Calculated properties

Within r2SCAN+rVV10, TlNiF6 in R-3 is found to have a highest magnetic moment on any atom of 2.18 Bohr magnetons, a magnetisation μ_0M of 0.00 T and an energy of the lowest non-ferromagnetic order relative to the ferromagnetic state of -6 meV per magnetic atom.

Within r²SCAN, cubic VCo2Si in Fm-3m is found to have a highest magnetic moment on any atom of 1.20 Bohr magnetons, a magnetisation μ_0M of 0.78 T, a Fermi-level spin polarization magnitude of 100 % and an energy of the lowest non-ferromagnetic order relative to the ferromagnetic state of 99 meV per magnetic atom.

Within r²SCAN, Gd4N2S3 in C2/m is found to have a highest magnetic moment on any atom of 6.84 Bohr magnetons, a magnetisation μ_0M of 0.00 T and an energy of the lowest non-ferromagnetic order relative to the ferromagnetic state of -4 meV per magnetic atom.

Within r²SCAN, tetragonal Ni2Li2N in P4/mmm (remark: the magnetic order is undecided) is found to have a highest magnetic moment on any atom of 0.47 Bohr magnetons, a magnetisation μ_0M of 0.00 T, a Fermi-level spin polarization magnitude of 0.00 % and an energy of the lowest non-ferromagnetic order relative to the ferromagnetic state of -2 meV per magnetic atom.

tetragonal GaBe2Ru2 in I4/mmm was studied in r²SCAN (remark: the magnetic order is undecided), where its highest magnetic moment on any atom equals 0.26 Bohr magnetons, its magnetisation μ_0M equals 0.00 T, its Fermi-level spin polarization magnitude equals 0.00 % and its energy of the lowest non-ferromagnetic order relative to the ferromagnetic state equals -2 meV per magnetic atom.

Within r²SCAN, cubic Ga8InFe3Sc3 in Pm-3m (remark: the magnetic order is undecided) is found to have a highest magnetic moment on any atom of 2.35 Bohr magnetons, a magnetisation μ_0M of 0.00 T, a Fermi-level spin polarization magnitude of 0.00 % and an energy of the lowest non-ferromagnetic order relative to the ferromagnetic state of -177 meV per magnetic atom.

tetragonal NpRb2O4 in I4/mmm was studied in r2SCAN+U, where its highest magnetic moment on any atom equals 0.96 Bohr magnetons, its magnetisation μ_0M equals 0.00 T and its energy of the lowest non-ferromagnetic order relative to the ferromagnetic state equals -14 meV per magnetic atom.

Within r²SCAN, Th4C2O in C2/m (remark: the magnetic order is undecided) is found to have a highest magnetic moment on any atom of 0.08 Bohr magnetons, a magnetisation μ_0M of 0.00 T and a Fermi-level spin polarization magnitude of 0.00 %.

Within r2SCAN+U, orthorhombic AlFeF5 in Immm is found to have a highest magnetic moment on any atom of 3.42 Bohr magnetons, a magnetisation μ_0M of 0.00 T and an energy of the lowest non-ferromagnetic order relative to the ferromagnetic state of -1 meV per magnetic atom.

monoclinic AlPb7Li8K8F48 in C2 was studied in PBE0 (remark: the magnetic order is undecided), where its highest magnetic moment on any atom equals 0.48 Bohr magnetons and its magnetisation μ_0M equals 0.01 T.

orthorhombic Al9Co4Zr11 in Cmmm was studied in r²SCAN, where its highest magnetic moment on any atom equals 0.97 Bohr magnetons, its magnetisation μ_0M equals 0.00 T, its Fermi-level spin polarization magnitude equals 0.00 % and its energy of the lowest non-ferromagnetic order relative to the ferromagnetic state equals -29 meV per magnetic atom.

tetragonal Be8WGe7As16 in I-4 was studied in r²SCAN (remark: the magnetic order is undecided), where its highest magnetic moment on any atom equals 1.08 Bohr magnetons, its magnetisation μ_0M equals 0.04 T and its energy of the lowest non-ferromagnetic order relative to the ferromagnetic state equals -6 meV per magnetic atom.

Within r²SCAN, Fe2Ni3 in C2/m is found to have a highest magnetic moment on any atom of 3.03 Bohr magnetons, a magnetisation μ_0M of 1.67 T, a Fermi-level spin polarization magnitude of 59 % and an energy of the lowest non-ferromagnetic order relative to the ferromagnetic state of 88 meV per magnetic atom. Measurements on Fe0.4Ni0.6 (alloy, Fm-3m) find a saturation moment per atom of 1.5 μB (magnetisation).

Within r²SCAN, η-Fe3Nb3N is found to have a highest magnetic moment on any atom of 2.74 Bohr magnetons, a magnetisation μ_0M of 0.87 T, a Fermi-level spin polarization magnitude of 89 % and an energy of the lowest non-ferromagnetic order relative to the ferromagnetic state of 87 meV per magnetic atom.

orthorhombic Cu3SiS4 in Pmn21 was studied in HSE06, where its highest magnetic moment on any atom equals 0.19 Bohr magnetons and its magnetisation μ_0M equals 0.08 T.

Within r²SCAN, triclinic AuBe7Zn8S16 in P1 (remark: the magnetic order is undecided) is found to have a highest magnetic moment on any atom of 0.25 Bohr magnetons, a magnetisation μ_0M of 0.02 T and an energy of the lowest non-ferromagnetic order relative to the ferromagnetic state of -1 meV per magnetic atom.

RbGdW2O8 in C2/c was studied in r2SCAN+U+rVV10 (remark: the magnetic order is undecided), where its highest magnetic moment on any atom equals 6.87 Bohr magnetons, its magnetisation μ_0M equals 0.00 T and its energy of the lowest non-ferromagnetic order relative to the ferromagnetic state equals 0.0 meV per magnetic atom.

CrSn3Ge8Te12 in Cm was studied in r2SCAN+rVV10, where its highest magnetic moment on any atom equals 3.80 Bohr magnetons, its magnetisation μ_0M equals 0.07 T, its Fermi-level spin polarization magnitude equals 81 % and its energy of the lowest non-ferromagnetic order relative to the ferromagnetic state equals 10 meV per magnetic atom.

trigonal Ta2Ni4O9 in P-3c1 was studied in r2SCAN+U, where its highest magnetic moment on any atom equals 1.70 Bohr magnetons, its magnetisation μ_0M equals 0.00 T and its energy of the lowest non-ferromagnetic order relative to the ferromagnetic state equals -7 meV per magnetic atom.

orthorhombic IrMnSi in Pnma was studied in r²SCAN, where its highest magnetic moment on any atom equals 3.86 Bohr magnetons, its magnetisation μ_0M equals 0.00 T, its Fermi-level spin polarization magnitude equals 0.00 % and its energy of the lowest non-ferromagnetic order relative to the ferromagnetic state equals -24 meV per magnetic atom. As measured, it has an ordered moment of 3.8 μB (for Mn, non-collinear cycloidal magnetic structure, neutron scattering).

Within r2SCAN+U, triclinic Nb8RhCo7La8Ca8O48 in P1 is found to have a highest magnetic moment on any atom of 2.62 Bohr magnetons, a magnetisation μ_0M of 0.02 T and an energy of the lowest non-ferromagnetic order relative to the ferromagnetic state of -6 meV per magnetic atom.

Within r2SCAN+U, monoclinic TaMnO4 in P2/c is found to have a highest magnetic moment on any atom of 3.36 Bohr magnetons, a magnetisation μ_0M of 0.71 T and an energy of the lowest non-ferromagnetic order relative to the ferromagnetic state of 1 meV per magnetic atom.

Within r2SCAN+U, monoclinic BiCoO5P in P21/c is found to have a highest magnetic moment on any atom of 2.61 Bohr magnetons, a magnetisation μ_0M of 0.00 T and an energy of the lowest non-ferromagnetic order relative to the ferromagnetic state of -3 meV per magnetic atom.

Within r2SCAN+U+rVV10, triclinic ferrous titanate (FeTiO3) in P-1 is found to have a highest magnetic moment on any atom of 3.41 Bohr magnetons, a magnetisation μ_0M of 0.00 T and an energy of the lowest non-ferromagnetic order relative to the ferromagnetic state of -3 meV per magnetic atom. Experimentally, FeTiO3 (ilmenite, R-3) has an ordered moment of 4 μB (for Fe).